Computed values

Task: estimate the SevenNet-l3i5 (machine-learned potential) result for Gd2ScInO (P4/mmm) (remark: not the ground state).
Answer: volume 21.4 Å³/atom

Task: estimate the PET-MAD-S 1.6 (machine-learned potential) result for RbClF (I4/mmm).
Answer: volume 24.6 Å³/atom

Task: estimate the HISS result for YMn2Ga2C (P4/mmm) (-1% axial strain in the [100] direction).
Answer: volume 15.5 Å³/atom

Task: estimate the r2SCAN meta-GGA result for YGe3 (Cmcm).
Answer: volume 20.7 Å³/atom

Q: What does HISS give for Pd7Ir (Fm-3m)?
A: The volume is 14.7 Å³/atom.

Task: estimate the BEEF-vdW result for YTiIr2Al (I-4m2).
Answer: volume 18.7 Å³/atom

Q: What does HSE06+D3 give for In2Al2SSe3 (Cm)?
A: The volume is 26.7 Å³/atom.

Q: What does DFT-LDA give for Sn5GeSi3C (Cm) (-1.5% biaxial strain parallel to (001))?
A: The volume is 23.2 Å³/atom.

Task: estimate the HSE06 hybrid DFT result for WMoRhCu (Pmmm).
Answer: volume 14.0 Å³/atom

Q: What does DFT-LDA give for SnSi2 (P2/m)?
A: The volume is 23.6 Å³/atom.

Task: estimate the DFT (PBEsol) result for Si2CGe (Pmm2) (-1.5% axial strain in the [010] direction).
Answer: volume 15.3 Å³/atom

Q: What does SCAN+rVV10 give for Pt2AuIn (P4/mmm)?
A: The volume is 16.2 Å³/atom.

Task: estimate the SevenNet-l3i5 (machine-learned potential) result for Fe4Al3GaGe4 (I4mm).
Answer: volume 14.5 Å³/atom

Task: estimate the PET-OMAD-S (machine-learned potential) result for LaCuSi3 (Fmm2).
Answer: volume 17.1 Å³/atom

Task: estimate the PET-OMat-S (machine-learned potential) result for Ta2Ti2GeSi (P4mm).
Answer: volume 16.0 Å³/atom

Q: What does PET-MAD-S 1.6 (machine-learned potential) give for MgZr2Ta (Cmmm)?
A: The volume is 21.6 Å³/atom.

Q: What does DFT (PBEsol) give for Ca4Cu4SbAs3 (I4mm) (at 10 gigapascals)?
A: The volume is 17.6 Å³/atom.

Q: What does r2SCAN+D3(BJ)-ATM give for CuAu (P6/mmm)?
A: The volume is 16.3 Å³/atom.
In the lab, CuAu (P4/mmm) shows a volume of 14.39 Å³/atom (diffraction).

Q: What does rVV10 give for Si3Te4 (R-3m)?
A: The volume is 27.0 Å³/atom.

Task: estimate the AM05 result for BaCu2As2 (P4/nmm).
Answer: volume 19.2 Å³/atom

Task: estimate the OFR2 result for MnFe3 (Pm-3m).
Answer: volume 12.2 Å³/atom

Q: What does DFT (PBEsol) give for cadmium pyroantimonate (Fd-3m)?
A: The volume is 12.5 Å³/atom.

Task: estimate the optB88-vdW result for AuRhO2 (P6_3/mmc).
Answer: volume 13.0 Å³/atom

Task: estimate the r2SCAN+rVV10 result for CsAuHgTe2 (Cmme).
Answer: volume 36.1 Å³/atom

Q: What does SevenNet-l3i5 (machine-learned potential) give for PdPtSi2 (Pmn2_1)?
A: The volume is 15.2 Å³/atom.

Task: estimate the DFT (PBEsol) result for Ta2NbPt (P4/mmm).
Answer: volume 16.8 Å³/atom

Task: estimate the DFT-LDA result for Zr3N (P6322).
Answer: volume 17.4 Å³/atom

Task: estimate the DFT-LDA result for MgPdZn2 (I4/mmm).
Answer: volume 14.0 Å³/atom

Task: estimate the DFT-LDA result for CuAg2SnTe4 (I-42m).
Answer: volume 29.5 Å³/atom

Q: What does r2SCAN meta-GGA give for SrClBr (R-3m) (-0.5% biaxial strain in the (11-20) plane)?
A: The volume is 31.1 Å³/atom.

Q: What does BEEF-vdW give for La2Ag3AuSi4 (C222) (at 4.5 gigapascals)?
A: The volume is 19.3 Å³/atom.

Task: estimate the PET-OMat-S (machine-learned potential) result for zinc-blende cadmium sulphide (-1% axial strain in the [001] direction).
Answer: volume 26.1 Å³/atom
As measured, unstrained CdS (F-43m) has a volume of 24.81 Å³/atom (diffraction).